Calculated properties

In experiments on FeTiO3 (R-3), the formation enthalpy is -1231.9 kJ/mol (ilmenite, 298.15 K). rev-vdW-DF2 predicts that ilmenite (FeTiO₃) has a ΔEf of -2.4 eV/atom.
Experiment gives TlTaS3 (Pnma) a band gap of 0.78 eV (chain structure of edge-sharing double octahedra, powder, optical measurement). G₀W₀@PBE predicts that TlTaS₃ (#62) (on the r2SCAN structure) has a theoretical band gap Eg of 1.2 eV.
When Pt5Se4 (P21/c) is measured, the formation enthalpy is -242.7 kJ/mol (monoclinic, 298 K). r2SCAN+D3 gives luberoite (Pt₅Se₄) a ΔEf of -0.4 eV/atom.
revPBE+D3 predicts that bcc Nb has a magnetization M of 0.0 μB/atom.